Computed values

Q: What does r2SCAN meta-GGA give for Mn5SiB2 [I4/mcm]?
A: The largest site-resolved magnetic moment is 2.39 Bohr magnetons, the saturation magnetization is 1.39 T, the magnitude of the spin polarization at the Fermi level is 44 % and the energy by which FM order is favored over the best competing order is 56 meV per magnetic atom.
Experiment gives it a saturation moment per atom of 0.7662 μB (polycrystal, 5 K, SQUID magnetometry).

Q: What does r2SCAN meta-GGA give for monoclinic Cu3ZrO5 [P2_1]?
A: The calculated energy band gap is 0.86 eV.

Q: What does r2SCAN meta-GGA give for cubic La6Ni23 [Fm-3m]?
A: The G is 19 GPa and the Young modulus is 54 GPa.

Q: What does r2SCAN meta-GGA give for orthorhombic In2WO3 [Cmcm]?
A: The atomic volume is 19.1 Å3/atom.

Q: What does HSE06 hybrid DFT give for NiAs-type MnO [P6_3/mmc]?
A: The calculated min. direct gap is 3.76 eV.

Task: estimate the r2SCAN+U result for hexagonal GaF3 [P6_322].
Answer: crystal density 4.85 g/cm^3
Measurements on GaF3 (rhombohedral, R-3c) find a density of 4.47 g/cm³.

Task: estimate the r2SCAN meta-GGA result for FePdSi [Pnma].
Answer: magnetic moment 0.00 Bohr magnetons per atom

Task: estimate the PBEsol+DMFT at 600 K with a fixed double counting result for hexagonal Co2RhBi3 [P6_3/mcm] (double counting: fixed, kelvin: 600).
Answer: proportion of states on the magnetic ions at the poorer edge of the DMFT band gap, defined as 0 if the gap is absent or set by a broad band 0.00 %